First-principles data

formula	symmetry	case	method	remark	result	measured
Ge2H2Cl4	P21/c, No. 14	-	r2SCAN+rVV10	-	mean electron effective mass 1.91 m_e	-
ordered Mg0.5Zn0.5In	R-3m, No. 166	-	GGA-PBEsol	-	elastic constant C44 24.02 GPa; Poisson's ratio (Hill average) 0.332; longitudinal speed of sound in a polycrystal 3.476 km/s; transverse speed of sound in a polycrystal 1.744 km/s; elastic Debye temperature 209.4 K	-
D0a NbNi3	-	-	LDA	-	density of states within about 0.2 eV of the Fermi level 0.651 states/eV per atom	-
tetragonal pentamolybdenum trisilicide	I4/mcm, No. 140	uniaxial [110] strain of -0.75%	r²SCAN	-	volume 14.2 Å³/atom	unstrained Mo5Si3 (I4/mcm): volume 14.17 Å³/atom (diffraction)
Ti2CoPt2CuAl2	P-4m2, No. 115	applied [001]–[100] shear of +4.5%	LDA	not the ground state	density of states within about 0.2 eV of the Fermi level 0.724 states/eV per atom; spin polarisation near the Fermi level -18.05 %; largest spin moment on one atom 1.008 μB	-
PdS2Br6	P-1, No. 2	in the unit cell of PdSe2Br6	r2SCAN+D3(BJ)	-	theoretical band gap 1.50 eV	-
WTi2Si2C5	R3m, No. 160	-	r²SCAN	-	lattice constant a 3.180 Å; lattice constant c 41.00 Å; density 5.492 g/cm³; mean distance to the nearest neighbour 1.943 Å	-
Sc2YAlN4	Cm, No. 8	-	BLYP	doubtful: it includes the strain energy of another functional's geometry	formation energy -1.81 eV/atom	-
TiCo6Pt5	Cmmm, No. 65	-	r2SCAN+rVV10	doubtful	net magnetic moment 0.96 μB/atom	-
Li (elemental lithium)	I4/mmm, No. 139	-	LDA	-	bulk modulus 15 GPa	Li (Im-3m): bulk modulus 11.5 GPa (compressibility)
hexagonal LiO	P63/mmc	-3% biaxial strain in the (10-10) plane	HSE06	doubtful	hole mass (harmonic mean over directions) 1.931 m_e	-
Ag2O	P42/mnm	-	GGA-PBEsol	-	formation energy 0.05 eV/atom	Ag2O (Pn-3m): formation enthalpy -0.107 eV/atom (298 K, Kubaschewski thermochemical tables)
Sn5C	Fmmm, No. 69	-	PET-OMAD-S (machine-learned potential)	-	formation energy 0.69 eV/atom	-
V6WFe	Amm2, No. 38	+1% (001) biaxial strain	HSE06	-	theoretical band gap 0.00 eV	-
ordered Mg0.5Cd0.25Zn0.25Te	Pm, No. 6	-	HSE06	-	mean electron effective mass 0.14 m_e	-
SrCu2Se2	C2/c, No. 15	-	WC	-	theoretical smallest direct gap 0.732 eV	-
GeSi8C	R3m	-	PET-OMAD-S (machine-learned potential)	-	elastic constant C44 46.48 GPa; Poisson's ratio (Hill average) 0.270; Vickers hardness (empirical estimate) 7.771 GPa; longitudinal speed of sound in a polycrystal 7.610 km/s; transverse speed of sound in a polycrystal 4.270 km/s; elastic Debye temperature 537.9 K	-
TiMo5Ge2	P-4m2, No. 115	-	GGA-PBEsol	-	volume 14.8 Å³/atom	-
CoPtCu6	P-6m2	-	r²SCAN	-	net magnetic moment 0.22 μB/atom	-
Cr2Mn3Al	P4/mmm, No. 123	at a pressure of 7.5 GPa	r²SCAN	-	lattice constant a 2.782 Å; lattice constant c 8.437 Å; density 7.523 g/cm³; mean distance to the nearest neighbour 2.375 Å; shortest distance from Cr to its first shell of neighbours 2.330 Å; longest distance from Cr to its first shell of neighbours 2.429 Å	-
Ta3Co7FeAl	P3m1, No. 156	-	r²SCAN	-	net magnetic moment 1.14 μB/atom	-
AuCrTe2	Cm	-	GGA-PBEsol	not the ground state	net magnetic moment 0.00 μB/atom	-
ordered Al0.2Ga0.8Sb0.6As0.4	R3m, No. 160	-	PET-OMat-S (machine-learned potential)	-	shear modulus (Hill average) 30.45 GPa; Young's modulus (Hill average) 75.76 GPa; elastic constant C11 93.75 GPa; elastic constant C12 29.13 GPa; elastic constant C13 23.54 GPa; elastic constant C33 104.0 GPa	-
MnCoC2	Pm, No. 6	-	MS-B86bl	-	net magnetic moment 0.77 μB/atom	-
YOs2GeP	I4mm	-	LDA	-	density of states within about 0.2 eV of the Fermi level 0.369 states/eV per atom	-
KAuCdS2	P2/c, No. 13	-	r2SCANh	-	theoretical smallest direct gap 3.392 eV	-
Nb4Mo3Ni2	P-3m1	-	GGA-PBEsol	-	density of states within about 0.2 eV of the Fermi level 1.109 states/eV per atom	-
CuAgMgSiSe2Te2	C2, No. 5	-	HSE06	-	theoretical band gap 1.40 eV	-
CdGa4Sb4S	R3m	-	HSE06	-	theoretical smallest direct gap 0.764 eV	-
CH3F	P21/c, No. 14	at a pressure of 2 GPa	LDA	doubtful: the cells may differ in a second way, such as a distortion that only some of them made, so their differences needn't come from the stated change	volume 6.9 Å³/atom	-
Hf2SnSSe5	P3m1, No. 156	+2% (0001) biaxial strain	r2SCAN+D3(BJ)	-	hole mass (harmonic mean over directions) 0.708 m_e; energy relative to the unstrained cell 8.819 meV/atom; mean in-plane stress, positive in tension 2.787 GPa	-
Nb2Co2GeSi	Pmc21	-	PET-OMat-S (machine-learned potential)	-	bulk modulus 202 GPa	-